First-principles data

Task: estimate the optB86b-vdW result for Mg2PbBi2 in P-3m1.
Answer: magnetization M 0.00 μB/atom

Task: estimate the r²SCAN+rVV10 result for BaAgBiSe3 in No. 11.
Answer: magnetization M 0.00 μB/atom

Q: What does HSE06 hybrid DFT give for Sr4Ta2O9 in P-3c1?
A: The magnetization M is 0.00 μB/atom.

Task: estimate the r2SCAN meta-GGA result for Zr2Nb2C3 in No. 166.
Answer: magnetization M 0.00 μB/atom

Task: estimate the r²SCAN+rVV10 result for ordered CuTe0.5Se1.5 in No. 9.
Answer: magnetization M 0.00 μB/atom

Task: estimate the r2SCAN meta-GGA result for Pb3ZnTa2O9 in No. 8.
Answer: magnetization M 0.00 μB/atom

Q: What does r²SCAN+rVV10 give for zinc monoarsenide (ZnAs) in No. 61?
A: The magnetization M is 0.00 μB/atom.

Task: estimate the r²SCAN+rVV10 result for As4S5 in P21/m.
Answer: magnetization M 0.00 μB/atom

Task: estimate the r2SCAN meta-GGA result for IrCu3 in R-3m.
Answer: magnetization M 0.00 μB/atom

Task: estimate the HSE06 hybrid DFT result for K2NiP2 in No. 63.
Answer: magnetization M 0.00 μB/atom

Task: estimate the r2SCAN meta-GGA result for Y4Ni3Zn in No. 25.
Answer: magnetization M 0.00 μB/atom

Task: estimate the r2SCAN meta-GGA result for Sc3Se in Cmcm (remark: the magnetic order is undecided).
Answer: magnetization M 0.00 μB/atom

Task: estimate the r2SCAN meta-GGA result for NaAlP2S6 in No. 163.
Answer: magnetization M 0.00 μB/atom

Q: What does r2SCAN meta-GGA give for Mg2Pd3In in No. 166?
A: The magnetization M is 0.00 μB/atom.

Q: What does r2SCAN meta-GGA give for SrMgB2O5 in No. 14?
A: The magnetization M is 0.00 μB/atom.

Task: estimate the r²SCAN+rVV10 result for La3Ti4O12 in No. 38.
Answer: magnetization M 0.00 μB/atom

Q: What does HSE06 hybrid DFT give for ordered Mg0.5Zn0.5S in No. 122?
A: The magnetization M is 0.00 μB/atom.

Q: What does r²SCAN+rVV10 give for Ta2CoSi2 in C2/m?
A: The magnetization M is 0.00 μB/atom.

Task: estimate the r2SCAN meta-GGA result for Fe5SiB2 in No. 140.
Answer: magnetization M 1.41 μB/atom
In experiments on it, the net moment is 1.13 μB/atom (at 5 K, from the magnetisation in 5 T, on a polycrystal).

Q: What does GGA-PBEsol give for Ti3GaO in No. 221 (remark: the magnetic order is undecided)?
A: The magnetization M is 0.21 μB/atom.

Q: What does r2SCAN meta-GGA give for Zr2Ir3Si5 in No. 72?
A: The magnetization M is 0.00 μB/atom.

Q: What does vdW-DF-cx give for GeSb3Se6 in No. 146?
A: The magnetization M is 0.00 μB/atom.

Q: What does r2SCAN meta-GGA give for YZr4N6 in No. 12?
A: The magnetization M is 0.00 μB/atom.

Q: What does r2SCAN meta-GGA give for Sc4CS2 in No. 65?
A: The magnetization M is 0.00 μB/atom.

Q: What does r²SCAN+U give for Nd4NiMn3O12 in P-1 (remark: 4f moments left out)?
A: The magnetization M is 0.65 μB/atom.

Task: estimate the r²SCAN+rVV10 result for SrP in No. 189.
Answer: magnetization M 0.00 μB/atom

Task: estimate the r²SCAN+U result for CaVP2O7 in No. 2.
Answer: magnetization M 0.00 μB/atom

Q: What does r²SCAN+rVV10 give for Pb2ZrS4 in Pbam?
A: The magnetization M is 0.00 μB/atom.

Q: What does GGA-PBEsol give for SrAlSi in P-6m2?
A: The magnetization M is 0.00 μB/atom.

Q: What does r2SCAN meta-GGA give for Sr3Zn8 in Immm?
A: The magnetization M is 0.00 μB/atom.

Task: estimate the r2SCAN meta-GGA result for Sc2In4O9 in No. 165.
Answer: magnetization M 0.00 μB/atom

Q: What does r2SCAN meta-GGA give for Sr2NiSi3 in No. 189?
A: The magnetization M is 0.00 μB/atom.